Calculated properties

Task: estimate the r2SCAN+D3(BJ) result for ordered Hf$_{0.8}$Zr$_{0.2}$Se$_{2}$ in C2/m, no. 12.
Answer: volume 25 Å3/atom

Task: estimate the SevenNet-l3i5 (machine-learned potential) result for SrCuNiAs$_{2}$ in F222, no. 22.
Answer: volume 19 Å3/atom

Task: estimate the PBEsol result for Sr2SnZrO6 in I4/m.
Answer: volume 13 Å3/atom

Task: estimate the SevenNet-l3i5 (machine-learned potential) result for PtCuS2 in P4/mmm.
Answer: volume 16 Å3/atom

Q: What does optB88-vdW give for BaPbTi$_{2}$O$_{6}$ in R3m, no. 160?
A: The volume is 13 Å3/atom.

Q: What does PBE+D3(BJ) give for CuAu-ordered Ga2SbAs in P-4m2?
A: The volume is 26 Å3/atom.

Q: What does PET-OMat-S (machine-learned potential) give for CaN2 in I4/mmm?
A: The volume is 13 Å3/atom.

Q: What does AM05 give for rock-salt RbF in Fm-3m?
A: The volume is 23 Å3/atom.
As measured, it has a volume of 22.43 Å³/atom (diffraction).

Q: What does SevenNet-0+D3(BJ) (machine-learned potential) give for ordered AlAs$_{0.5}$Sb$_{0.5}$ in P3m1, no. 156?
A: The volume is 26 Å3/atom.

Task: estimate the PET-OMAD-S+D3(BJ) (machine-learned potential) result for InSe (indium(II) selenide) in Pnnm, no. 58.
Answer: volume 24 Å3/atom

Task: estimate the PET-OMat-S (machine-learned potential) result for RuNiAl$_{3}$ in I4mm, no. 107.
Answer: volume 13 Å3/atom

Q: What does rigid-ion Morse (force field) give for ordered Ba$_{0.25}$Sr$_{0.75}$ZrO$_{3}$ in Pm, no. 6 (remark: doubtful)?
A: The volume is 14 Å3/atom.

Q: What does PBE give for hexagonal close-packed osmium?
A: The volume is 14 Å3/atom.
Experimentally, it has a volume of 13.98 Å³/atom (diffraction).

Task: estimate the r²SCAN result for MnZnS$_{2}$ in P3m1, no. 156 (remark: not the ground state).
Answer: volume 21 Å3/atom

Q: What does PBEsol give for ordered In$_{0.5}$Ga$_{0.5}$AuS$_{3}$ in P1, no. 1?
A: The volume is 22 Å3/atom.

Task: estimate the PBE result for CdO (cadmium monoxide) in Fm-3m, no. 225.
Answer: volume 14 Å3/atom
As measured, it has a volume of 12.95 Å³/atom (diffraction).

Q: What does PET-OMat-S (machine-learned potential) give for RhTe$_{2}$ (rhodium ditelluride) in Pnnm, no. 58?
A: The volume is 24 Å3/atom.
Experiment gives RhTe2 (Pa-3) a volume of 22.27 Å³/atom (diffraction).

Task: estimate the PET-OMAD-S (machine-learned potential) result for AgIn in P3m1, no. 156.
Answer: volume 20 Å3/atom

Task: estimate the PET-OMat-S (machine-learned potential) result for Sr2Au2AsBi in Amm2.
Answer: volume 28 Å3/atom

Task: estimate the rigid-ion Morse (force field) result for GeTi$_{2}$O$_{6}$ in C2, no. 5 (remark: doubtful).
Answer: volume 18 Å3/atom

Task: estimate the r2SCAN+D3(BJ)-ATM result for ScSbTe$_{3}$ in P2/m, no. 10.
Answer: volume 32 Å3/atom

Q: What does PET-MAD-S 1.6 (machine-learned potential) give for BaSi$_{2}$ (barium silicide) in I4$_{1}$/amd, no. 141?
A: The volume is 26 Å3/atom.
Experiment gives BaSi2 (P-3m1) a volume of 25.20 Å³/atom (diffraction).

Q: What does PBEsol give for Ta2CS in R-3m?
A: The volume is 13 Å3/atom.

Task: estimate the LDA result for Cd$_{3}$MgZn$_{2}$Te$_{6}$ in P31m, no. 157.
Answer: volume 31 Å3/atom

Q: What does PBE give for Si$_{5}$C$_{3}$ in P-43m, no. 215?
A: The volume is 13 Å3/atom.

Task: estimate the PBE result for FePt$_{2}$Hg in P4/mmm, no. 123.
Answer: volume 16 Å3/atom

Q: What does MACE-MPA-0 (machine-learned potential) give for Ni2RhTe4 in C2/m?
A: The volume is 21 Å3/atom.

Q: What does r2SCAN+rVV10 give for ScInNb$_{2}$S$_{4}$Se$_{4}$ in Cm, no. 8?
A: The volume is 23 Å3/atom.

Task: estimate the SevenNet-0 (machine-learned potential) result for HfZrNbN3 in P3m1.
Answer: volume 12 Å3/atom

Task: estimate the CHGNet 0.3.0 (machine-learned potential) result for ordered GeSe$_{0.5}$Te$_{0.5}$ in Cm, no. 8.
Answer: volume 26 Å3/atom

Task: estimate the LDA result for Pd12InPb3 in Im-3m.
Answer: volume 16 Å3/atom

Task: estimate the PBEsol result for rock-salt TiC in Fm-3m.
Answer: volume 10 Å3/atom
Experiment gives it a volume of 10.13 Å³/atom (diffraction).